Formula & Space group & System & measured & Functional & Remark & Result \\
\hline
Ba1 Ca1 O6 Zr2 & #44 & - & - & GGA-PBE & - & lattice constant a 5.917 Å; lattice constant b 8.238 Å; lattice constant c 5.862 Å; density 5.298 g/cm³; mean distance to the nearest neighbour 2.191 Å; shortest distance from O to its first shell of neighbours 2.090 Å \\
Al4 Ga1 P4 Sb1 & #8 & ε_biax = -3% in the (001) plane & - & GGA-PBE & - & lattice constant a 20.15 Å; lattice constant b 3.872 Å; lattice constant c 5.771 Å; density 3.240 g/cm³; mean distance to the nearest neighbour 2.384 Å; shortest distance from Al to its first shell of neighbours 2.350 Å \\
Mo1 Te4 W1 & #187 & - & - & r2SCAN+rVV10 & - & lattice constant a 3.546 Å; lattice constant c 14.22 Å; density 8.472 g/cm³; mean distance to the nearest neighbour 2.725 Å \\
Ge1 Ni2 Si1 & #31 & ε_biax = -2% in the (001) plane & - & GGA-PBEsol & - & lattice constant a 3.304 Å; lattice constant b 5.146 Å; lattice constant c 5.761 Å; density 7.394 g/cm³; mean distance to the nearest neighbour 2.281 Å; shortest distance from Ge to its first shell of neighbours 2.315 Å \\
omega-Ti & - & ε_biax = +1.6% in the (11-20) plane & unstrained Ti (P6/mmm): a = 4.598 Å; unstrained Ti (hex, P63/mmc): density 4.51 g/cm³ & LDA & - & lattice constant a 4.491 Å; lattice constant c 2.815 Å; density 4.920 g/cm³; mean distance to the nearest neighbour 2.639 Å; shortest distance from Ti to its first shell of neighbours 2.551 Å; longest distance from Ti to its first shell of neighbours 2.962 Å \\
A15 Ti3Pt & - & ε_[111] = +1.5%, uniaxial & unstrained Ti3Pt (A15, Pm-3n): a = 5.024 Å & GGA-PBE & - & lattice constant a 5.048 Å; density 8.745 g/cm³; mean distance to the nearest neighbour 2.594 Å; shortest distance from Ti to its first shell of neighbours 2.524 Å; longest distance from Ti to its first shell of neighbours 3.121 Å; mean transverse strain -0.503 % \\
Cd1 Te2 Zn1 & #156 & - & - & GGA-PBEsol & - & lattice constant a 4.424 Å; lattice constant c 7.332 Å; density 5.786 g/cm³; mean distance to the nearest neighbour 2.682 Å \\
B2 Nd2 V1 & #62 & - & - & GGA-PBE & - & lattice constant a 6.866 Å; lattice constant b 5.431 Å; lattice constant c 10.87 Å \\
Ba1 O6 Pb1 Zr2 & #123 & - & - & r²SCAN & - & lattice constant a 4.185 Å; lattice constant c 8.364 Å; density 7.062 g/cm³; mean distance to the nearest neighbour 2.260 Å; shortest distance from Zr to its first shell of neighbours 2.070 Å; longest distance from Zr to its first shell of neighbours 2.112 Å \\
Ge1 Sc2 Se1 Te3 & #44 & ε_[010] = +1.6%, uniaxial & - & r²SCAN & - & lattice constant a 5.763 Å; lattice constant b 5.911 Å; lattice constant c 11.70 Å; density 5.200 g/cm³; mean distance to the nearest neighbour 2.785 Å \\
Hg2MnAlO5 & Ima2 & - & - & PBE+U & - & lattice constant a 15.06 Å; lattice constant b 5.492 Å; lattice constant c 5.539 Å \\
As1 Ga1 In4 P4 & #8 & - & - & GGA-PBEsol & - & lattice constant a 21.45 Å; lattice constant b 4.118 Å; lattice constant c 5.824 Å; density 4.881 g/cm³; mean distance to the nearest neighbour 2.481 Å; β of the conventional cell 105.7 ° \\
In1 N5 Sc4 & #12 & - & - & r²SCAN & - & lattice constant a 10.63 Å; lattice constant b 3.219 Å; lattice constant c 7.857 Å; density 5.169 g/cm³; mean distance to the nearest neighbour 2.232 Å; β of the conventional cell 119.3 ° \\
Co12 P7 Ti2 & #174 & - & - & GGA-PBE & - & lattice constant a 8.851 Å; lattice constant c 3.489 Å \\
LiInO2 & I41/amd & +1% uniaxial strain along [001] & unstrained LiInO2 (tetragonal, α-LiFeO2 type, I41/amd): a = 4.316, c = 9.347 Å (X-ray diffraction) & GGA-PBEsol & - & lattice constant a 4.325 Å; lattice constant c 9.377 Å; density 5.823 g/cm³; mean distance to the nearest neighbour 2.168 Å; shortest distance from O to its first shell of neighbours 2.168 Å; longest distance from O to its first shell of neighbours 2.183 Å \\
O4 Ti1 Zr1 & #65 & ε_biax = +0.5% in the (001) plane & unstrained O4 Ti1 Zr1 (orthorhombic, Pbcn): density 5.15 g/cm³ (theoretical density from unit cell) & GGA-PBEsol & - & lattice constant a 6.667 Å; lattice constant b 6.734 Å; lattice constant c 3.094 Å; density 4.855 g/cm³; mean distance to the nearest neighbour 1.991 Å; shortest distance from Ti to its first shell of neighbours 1.966 Å \\
C1 N2 Ta2 W1 & #6 & ε_[001] = +2.4%, uniaxial & - & r²SCAN & - & lattice constant a 5.169 Å; lattice constant b 2.882 Å; lattice constant c 5.362 Å; density 14.12 g/cm³; mean distance to the nearest neighbour 2.087 Å; shortest distance from W to its first shell of neighbours 2.142 Å \\
Al1 B1 N2 & #187 & - & - & PBE+D3(BJ) & - & lattice constant a 2.868 Å; lattice constant c 27.46 Å; density 2.234 g/cm³; mean distance to the nearest neighbour 1.656 Å \\
F2 Fe1 & #136 & ε_[110] = +1%, uniaxial & unstrained F2 Fe1 (rutile, P42/mnm): a = 4.697, c = 3.309 Å, density 4.28 g/cm³ & GGA-PBEsol & not the ground state & lattice constant a 5.025 Å; lattice constant c 2.796 Å; density 4.415 g/cm³; mean distance to the nearest neighbour 2.021 Å; shortest distance from Fe to its first shell of neighbours 2.013 Å; longest distance from Fe to its first shell of neighbours 2.079 Å \\
Ta1 W2 & #69 & ε_[010] = +1.5%, uniaxial & - & GGA-PBE & - & lattice constant a 3.202 Å; lattice constant b 4.650 Å; lattice constant c 13.56 Å; density 18.05 g/cm³; mean distance to the nearest neighbour 2.743 Å; shortest distance from Ta to its first shell of neighbours 2.796 Å \\
Ge5 N8 Si1 & #6 & ε_biax = -1% in the (010) plane & - & GGA-PBEsol & - & lattice constant a 7.888 Å; lattice constant b 3.067 Å; lattice constant c 7.903 Å; density 5.041 g/cm³; mean distance to the nearest neighbour 1.798 Å; shortest distance from Si to its first shell of neighbours 1.727 Å \\
Co3 Ni1 Pb1 Si1 & #156 & - & - & GGA-PBEsol & - & lattice constant a 3.931 Å; lattice constant c 5.733 Å; density 10.19 g/cm³; mean distance to the nearest neighbour 2.347 Å; shortest distance from Pb to its first shell of neighbours 2.614 Å; longest distance from Pb to its first shell of neighbours 3.184 Å \\
Cu1 Ga1 O2 & #36 & - & Cu1 Ga1 O2 (R-3m): density 6.034 g/cm³ (X-ray) & GGA-PBEsol & - & lattice constant a 3.172 Å; lattice constant b 5.839 Å; lattice constant c 9.801 Å; density 6.047 g/cm³; mean distance to the nearest neighbour 1.874 Å; shortest distance from O to its first shell of neighbours 1.829 Å \\
Br4 Cd3 F2 & #139 & ε_biax = +0.8% in the (001) plane & - & GGA-PBEsol & - & lattice constant a 7.984 Å; lattice constant c 8.460 Å; density 4.279 g/cm³; mean distance to the nearest neighbour 2.410 Å; shortest distance from F to its first shell of neighbours 2.115 Å; longest distance from F to its first shell of neighbours 2.115 Å \\